Simulation summary

| formula | symmetry | system | functional | remark | result | experimental value |
|---|---|---|---|---|---|---|
| monoclinic K2AuCuSe2 | C2/m | +0.75% biaxial strain in the (010) plane | PBEsol+D3 | - | calculated minimum direct energy gap 1.533 eV | - |
| monoclinic CuNbO3 | P2_1/c | -2% biaxial strain in the (001) plane | DFT (PBEsol) | - | strong-absorption onset (α = 10 μm⁻¹) 1.569 eV; power reflection coefficient at 589 nm 35.56 %; refractive index at a wavelength of 589 nm 3.295; Im(ñ) at 589 nm 1.416; refractive index at a wavelength of 193 nm 2.111; Im(ñ) at 193 nm 1.497 | - |
| Cr2TiNbN4 | P2/m | spins up-up-down | BEEF-vdW | - | DOS near EF (about ±0.4 eV) 0.459 states/eV per atom; spin polarization near the Fermi level -7.85 %; maximum local spin moment 2.132 μ_B; E − E(FM start) 42.90 meV per Cr atom | - |
| monoclinic Ba2LaIrO6 | C2/m | +1% biaxial strain in the (001) plane | vdW-DF2 | - | net magnetic moment μ 0.20 Bohr magnetons per atom | - |
| tetragonal CrFe5Al2 | I4/mmm | +1.2% uniaxial strain along [001] | DFT (LDA) | - | volume per atom 10.6 Å³ per atom | - |
| trigonal Pb5SnSe6 | P-3m1 | +1% uniaxial strain along [0001] | GFN1-xTB (tight binding) | - | strain energy 0.407 meV/atom; uniaxial stress σ (positive in tension) 0.515 GPa | - |
| rhombohedral Li2Cd2PSb | R3m | - | BEEF-vdW | - | volume per atom 22.7 Å³ per atom | - |
| C16H22Se8 | P-1 | - | r²SCAN+D3(BJ) | doubtful | mean high-frequency relative permittivity 4.344; orientationally averaged refractive index in the long-wavelength limit 2.084 | - |
| rhombohedral bismuth nickel oxide (BiNiO3) | R-3c | - | DFT (PBEsol) | - | DOS near EF (about ±0.2 eV) 0.435 states/eV per atom | - |
| C4O2Se4 | P21/c | on the lattice of C4O2S4 | rVV10 | - | mh* (harmonic average over directions) 1.827 m_0 | - |
| hexagonal BaAl2In2O7 | P6_3/m | at 4.5 GPa | DFT (r2SCAN) | - | elastic stiffness constant C33 284.5 GPa; elastic stiffness constant C44 63.26 GPa; polycrystalline Poisson's ratio ν (Hill average) 0.320; isotropic aggregate VP 6.727 km/s; polycrystalline shear wave velocity 3.461 km/s; θD from elastic constants 483.7 K | - |
| hexagonal LiFeSe2 | P6_3mc | - | SevenNet-0 (machine-learned potential) | - | formation energy per atom -0.60 eV atom⁻¹ | - |
| CH2ClI | Pna21 | -1% biaxial strain in the (001) plane | rVV10 | - | volume per atom 19.1 Å³ per atom | unstrained CH2ClI (Pna21): volume = 20.71 Å³/atom (180 K, diffraction) |
| trigonal Sb3GaN4 | P3m1 | - | DFT (PBEsol) | without LO-TO splitting | maximum zone-center phonon frequency (no LO-TO splitting) 655 cm⁻¹ | - |
| rhombohedral InSc3N4 | R3m | +3.6% biaxial strain in the (0001) plane, other dimensions held | evGW0@r²SCAN | - | calculated minimum direct energy gap 2.333 eV | - |
| monoclinic Co2HfZr2S8 | C2/m | on the lattice of Mn2HfZr2S8 | HSE03 | - | maximum local spin moment 1.038 μ_B | - |
| 6H-carborundum | - | +2.25% shear strain between [1-100] and [11-20] | hybrid DFT (HSE06) | - | calculated minimum direct energy gap 4.087 eV; mh* (harmonic average over directions) 0.647 m_0; median optical transition energy E_med 8.893 eV; strain energy 3.346 meV/atom; σ_shear 4.639 GPa | unstrained SiC (3C, F-43m): smallest direct gap = 6.0 eV (298 K); unstrained SiC (6H, P63mc): hole mass = 1 m_e |
| romarchite (tin(II) oxide) | - | +2.4% uniaxial strain along [110] | r²SCAN+D3(BJ) | - | mean transverse strain ε_trans -0.434 % | - |
| tetragonal Cu2HgSnTe4 | I-4 | - | DFT (PBEsol) | - | formation energy per atom -0.13 eV atom⁻¹ | - |
| monoclinic beryllium diphosphide (BeP2) | P2_1/c | +1% biaxial strain in the (010) plane | DFT (r2SCAN) | - | mh* (harmonic average over directions) 0.435 m_0; strain energy 1.948 meV/atom; mean in-plane stress σ∥ (positive = tensile) 1.944 GPa | - |
| trigonal HfTa2SiC4 | P3m1 | - | r²SCAN-L | - | formation energy per atom -0.13 eV atom⁻¹ | - |
| trigonal TeSbCl | P3m1 | - | PBEsol+D3 | doubtful: it relaxed to a cell whose proportions differ from the given one's by over 8% | elastic stiffness constant C33 41.02 GPa; elastic stiffness constant C44 23.76 GPa; polycrystalline Poisson's ratio ν (Hill average) 0.273 | - |
| orthorhombic NaAuSe | Cmcm | - | PET-MAD-S 1.6 (machine-learned potential) | - | minimum optical phonon frequency ω_min at the Γ point (imaginary modes negative) 15.06 cm⁻¹ | - |
| rhombohedral NaAg2GaCl6 | R3 | - | DD-PBE0 | - | calculated minimum direct energy gap 4.198 eV | - |
| trigonal Hf6CN2 | P-31m | - | SevenNet-0 (machine-learned potential) | - | volume per atom 15.8 Å³ per atom | - |
| trigonal W2VS5Te | P3m1 | - | HSE06+D3(BJ) | - | DOS near EF (about ±0.2 eV) 0.051 states/eV per atom; spin polarization near the Fermi level 51.31 %; maximum local spin moment 1.148 μ_B | - |
| orthorhombic dialuminium titanium pentaoxide (Al2TiO5) | Pnnm | - | DFT (PBEsol) | - | effective mass of electrons 2.02 m_0 | - |
| monoclinic Sr2FeCuO4 | C2/m | - | r²SCAN+rVV10 | - | calculated minimum direct energy gap 1.355 eV | - |
| OsP6O12 | R-3 | - | optPBE-vdW | - | net magnetic moment μ 0.11 Bohr magnetons per atom | - |
| monoclinic RhNiSi3Ge | P2/m | - | DFT (r2SCAN) | doubtful: the average over energy may be far from the value at the Fermi level itself, and can even change the other way | DOS near EF (about ±0.4 eV) 0.232 states/eV per atom | - |
| trigonal La2InGaC2O2 | P3m1 | - | DFT (r2SCAN) | - | formation energy per atom -1.32 eV atom⁻¹ | - |
| Au3CuIn2 | P3m1 | - | DFT (r2SCAN) | doubtful: it includes the strain energy of another functional's geometry | formation energy per atom -0.01 eV atom⁻¹ | - |